Computed values

| Formula | Space group | Case | measured | Theory | Remark | ω_max(Γ) [cm-1] |
|---|---|---|---|---|---|---|
| L10 FeNi | No. 123 | - | - | MACE-MPA-0 (machine-learned potential) | without LO-TO splitting | 251 |
| C3Ge2Zn2 | No. 160 | - | - | SevenNet-l3i5 (machine-learned potential) | without LO-TO splitting | 615 |
| In2Te6Zn3 | No. 156 | - | - | SevenNet-l3i5+D3(BJ) (machine-learned potential) | without LO-TO splitting | 188 |
| cesium fluorosilicate | No. 225 | +1% strain applied along the [111] axis | unstrained Cs2SiF6 (Fm-3m): highest zone-centre phonon 723 cm⁻¹ (powder, infrared absorption in Nujol mull) | PBEsol | without LO-TO splitting | 703 |
| ordered Mg0.5Zn0.5O | No. 164 | - | - | r2SCAN | without LO-TO splitting | 666 |
| CrNbO10S2 | No. 75 | - | - | SevenNet-0 (machine-learned potential) | without LO-TO splitting | 1120 |
| N4Ru3Ta | No. 164 | - | - | PET-OMat-S (machine-learned potential) | without LO-TO splitting | 549 |
| lanthanum copper oxytelluride | No. 129 | - | - | PBE | without LO-TO splitting | 391 |
| GeO8Si2Sn | No. 5 | - | - | PBEsol | without LO-TO splitting | 1073 |
| delafossite silver indium oxide | No. 166 | - | highest zone-centre phonon 614 cm⁻¹ (3-layer polytype, powder, Raman) | r2SCAN | without LO-TO splitting | 610 |
| AuCuSn2 | No. 164 | - | - | revPBE+D3(BJ) | without LO-TO splitting | 235 |
| zinc telluride | - | - | highest zone-centre phonon 177 cm⁻¹ (zinc blende, single crystal, 300 K, off-resonance Raman) | PBE | without LO-TO splitting | 171 |
| Ge2Ni3Pt3Si | No. 6 | - | - | PET-OMat-S (machine-learned potential) | without LO-TO splitting | 407 |
| FH2La | No. 191 | - | - | WC | without LO-TO splitting | 1148 |
| Al3AsPSb | No. 156 | shear strain of +1.5% between the [0001] and [11-20] directions | - | PBEsol | without LO-TO splitting | 425 |
| Hg2S3SeZn2 | No. 156 | - | - | PET-OMat-S (machine-learned potential) | without LO-TO splitting | 307 |
| Al2GaInN4 | No. 82 | -2.4% strain applied along the [100] axis | - | LDA | without LO-TO splitting | 726 |
| cesium sodium lanthanum chloride | No. 225 | cell parameters taken from Cs2NaInCl6 | - | PBEsol | without LO-TO splitting | 319 |
| GaInS6Sc2 | No. 164 | - | - | MACE-MPA-0+D3(BJ) (machine-learned potential) | without LO-TO splitting | 435 |
| AlInNSb | No. 156 | - | - | PBE+D3(BJ) | without LO-TO splitting | 655 |
| 1T-titanium diselenide | - | (0001) biaxial strain, ε∥ = -2.4%, ε⊥ = 0 | - | LDA | without LO-TO splitting | 333 |
| rock-salt indium monotelluride | - | external pressure of 4 GPa | - | r2SCAN+D3(BJ) | without LO-TO splitting | 109 |
| B4N3P | No. 215 | - | - | MACE-MPA-0 (machine-learned potential) | without LO-TO splitting | 842 |
| AsIn3PSb | No. 156 | - | - | r2SCAN | without LO-TO splitting | 304 |